1. rhombohedral ordered Mg0.5Cd0.5S0.5Te0.5 (R3m): DFT (PBEsol) c33 72.91 GPa, c44 11.97 GPa, polycrystalline Poisson's ratio ν (Hill average) 0.351, polycrystalline longitudinal sound velocity 3.870 km/s, polycrystalline shear wave velocity 1.853 km/s, elastic Debye temperature θ_D 203.7 K
2. trigonal Mg2SrN2 (P-3m1), +1% biaxial strain in the (0001) plane: r2SCAN0 calculated smallest valence-to-conduction band gap at the same k-point 3.994 eV, total energy per atom referenced to zero strain 1.958 meV/atom, mean in-plane stress (negative in compression) 2.317 GPa
3. cubic ordered Hf0.5Zr0.5Mn2 (F-43m), -1% uniaxial strain along [110]: DFT (PBEsol) mean atomic volume 13.7 Å3/atom
4. monoclinic Pt3Rh6MoCr2 (C2/m): AM05+SOC D(E) averaged from about 0.4 eV below to about 0.4 eV above E_F 1.046 states/eV per atom, highest spin moment of any atom 2.458 μB, maximum absolute m_orb over all atomic sites 0.038 μB
5. rhombohedral ordered In0.25Al0.75As0.25Sb0.75 (R3m): r2SCAN+SOC (remark: doubtful: it includes the strain energy of another functional's geometry) E_f -0.30 eV/atom
6. Mg2GaPN4 (Pmn21), -1.6% biaxial strain in the (001) plane: DFT (PBEsol) static relative permittivity 8.8
7. NbNi2 (Immm): DFT (PBEsol) E_f -0.26 eV/atom
8. tetragonal HgLiRbTe2 (I-4m2): r2SCAN meta-GGA calculated smallest valence-to-conduction band gap at the same k-point 1.009 eV
9. elpasolite ScNaCs2Br6: PET-OMat-S (machine-learned potential) mean atomic volume 35.8 Å3/atom
10. AgAlS2 (R3m): RPA@r2SCAN energy per atom referenced to the R-3m structure 29.93 meV/atom
11. PtSiP2 (P-4m2), on the lattice of NiSiP2: DFT-LDA calculated bandgap energy 0.00 eV
12. trigonal AgLaSeS (P3m1): HSEsol mean atomic volume 26.3 Å3/atom
13. WC-type HfS: optB88-vdW mean atomic volume 17.2 Å3/atom
14. monoclinic InTi (P2_1/m): BLYP D(E) averaged from about 0.2 eV below to about 0.2 eV above E_F 1.127 states/eV per atom
15. TiHgSe2 (R3m): r2SCAN meta-GGA D(E) averaged from about 0.2 eV below to about 0.2 eV above E_F 0.205 states/eV per atom, ⟨v_F⟩ 2.844 10⁵ m/s
16. cubic Pd2YMg (Fm-3m): PET-OMAD-S (machine-learned potential) polycrystalline longitudinal sound velocity 4.151 km/s, polycrystalline shear wave velocity 1.827 km/s, elastic Debye temperature θ_D 232.5 K
17. monoclinic ordered Hf0.5Ti0.5SeTe (Pm), +1% biaxial strain in the (100) plane: vdW-DF-C09 mean atomic volume 25.3 Å3/atom
18. hexagonal InHf2 (P6_3/mmc): HSE06 hybrid DFT calculated bandgap energy 0.00 eV
19. HfPt4 (I4/m): r2SCAN meta-GGA E_f -0.79 eV/atom
20. orthorhombic KTe (Pbam): r2SCAN meta-GGA minimum optical phonon frequency ω_min at the Γ point (imaginary modes negative) 28.55 cm⁻¹
21. monoclinic HfSnSi2O8 (P2/m): PET-OMAD-S+D3(BJ) (machine-learned potential) minimum optical phonon frequency ω_min at the Γ point (imaginary modes negative) 112.1 cm⁻¹
22. hexagonal GaTi4C2Se (P-6m2): DFT (PBEsol) minimum optical phonon frequency ω_min at the Γ point (imaginary modes negative) 101.0 cm⁻¹, basal-plane resistivity due to electron-phonon scattering at 300 K 14.88 μΩ cm, phonon-limited resistivity along the c axis at 300 K 35.47 μΩ cm, e-ph coupling constant 0.173, mean free path of electrons at 300 K 12.65 nm
23. trigonal Zn4BeMgS6 (P3m1): PBEsol+U hole effective mass m_h* harmonically averaged over directions 0.587 m₀
24. hexagonal HgSnSe2 (P6_3mc): mBJ electron effective mass m* 0.27 m₀
25. orthorhombic CuGe2P3 (Imm2): HSE06 hybrid DFT (remark: doubtful) calculated bandgap energy 0.45 eV [experiment: CuGe2P3 (phase not stated): band gap 0.9 eV (298 K)]
26. NaZnP (P-6m2): DFT (PBEsol) c13 5.19 GPa, c33 53.84 GPa, c44 6.97 GPa, polycrystalline Poisson's ratio ν (Hill average) 0.285
27. rhombohedral InAgSe2 (R-3m), +1.5% uniaxial strain along [1-100]: DFT (PBEsol) mean atomic volume 21.8 Å3/atom [experiment: unstrained InAgSe2 (I-42d): volume 27.27 Å³/atom (diffraction)]
28. trigonal W2HfC3 (P-3m1): HSE06 hybrid DFT (remark: doubtful: it includes the strain energy of another functional's geometry) E_f -0.20 eV/atom
29. rhombohedral CaLi4Sb2 (R-3m): GAM (remark: doubtful: the gap is so narrow that the bands may be crossed or inverted) calculated bandgap energy 0.07 eV
30. PdSiS4 (P-1): DSH calculated bandgap energy 1.20 eV
31. cubic AuNa (Fm-3m): HSE06 hybrid DFT calculated bandgap energy 1.35 eV
32. orthorhombic Pt4MoNb (Pmmm): HSE06 hybrid DFT minimum optical phonon frequency ω_min at the Γ point (imaginary modes negative) 76.62 cm⁻¹